## Ir<sub>2</sub>NiY<sub>2</sub> (space group #15)
r2SCAN meta-GGA results
spectral width of the indefinite-permittivity range: 0.00 eV
avg. Im ε<sub>inter</sub> for λ from 800 to 2500 nm: 42

## Sc6CuSn2 (space group P-62m), 119Sn Mössbauer spectrum
r2SCAN meta-GGA results
Sn IS vs. CaSnO<sub>3</sub> or SnO<sub>2</sub>: 1.79 mm/s
QS(Sn): -0.96 mm/s
V<sub>zz</sub>(Sn): 11.6 ×10²¹ V/m²
η<sub>Q</sub>(Sn): 0.00

## Fe<sub>4</sub>LaB<sub>4</sub> (space group #86)
r2SCAN meta-GGA results
electron occupation of the 2p subshell per boron atom: 2.6
centroid of the occupied B 2p PDOS (E<sub>F</sub> = 0): -4.11 eV

## (C<sub>4</sub>H<sub>10</sub>N<sub>2</sub>)(C<sub>6</sub>H<sub>6</sub>O<sub>2</sub>) (space group #2)
r²SCAN+rVV10 shifted to the HSE06 gap results
refractive index n at 56° from [100] (λ = 589 nm): 1.57
principal refractive index at 589 nm (axis inclined 35° to c): 1.81
real part of the refractive index at 589 nm with the electric field 40° off the b axis: 1.86

## orthorhombic lithium ditellurite
r²SCAN shifted to the HSE06 gap results
index of refraction for a-polarized light (589 nm): 1.88
refractive index n<sub>b</sub> at 589 nm: 2.09
n (E ∥ c, λ = 589 nm): 1.95

## Na<sub>4</sub>(SeO<sub>4</sub>)<sub>2</sub>·3H<sub>2</sub>O (space group #43)
r2SCAN meta-GGA results
volume: 11.1 Å3/atom
experiment: volume = 11.15 Å³/atom (100 K, diffraction)

## CrPd5S (space group P4/mmm)
r2SCAN meta-GGA results
electronic density of states at the Fermi level N(E<sub>F</sub>): 0.83 per eV per atom

## C<sub>6</sub>H<sub>8</sub>N<sub>3</sub>O<sub>9</sub>PPb (space group #2)
r²SCAN+rVV10 results
Bader partial charge averaged over Pb sites: 1.53 e
Bader partial charge averaged over C sites: 0.06 e
Bader partial charge averaged over P sites: 3.65 e
Bader partial charge averaged over O sites: -0.88 e
Bader partial charge averaged over N sites: 0.13 e
Bader partial charge averaged over H sites: 0.25 e